DFT results

Calculations on Al7As4Sb3 (#146) (uniaxial strain ∥ [0001]: +2.4%) with PBEsol yield a computed bandgap energy of 1.09 eV. Experimentally, Al7As4Sb3 (alloy, F-43m) has a band gap of 1.64 eV (film, photocurrent spectrum).
Calculations on Mn2CoGe (P4/mmm) with HSE03 (remark: doubtful: it relaxed to a cell whose proportions differ from the given one's by over 8%) yield a computed bandgap energy of 0.00 eV.
Calculations on GaTlSSe (#156) (uniaxial strain ∥ [1-100]: +1.5%) with r2SCAN+D3(BJ) yield a computed bandgap energy of 0.31 eV.
With HISS, we obtain for Ni2Ce3B2N3 (#139) (+0.5% (001) biaxial strain) a density of states N(E) averaged over approximately E_F ± 0.2 eV of 0.479 states/eV per atom.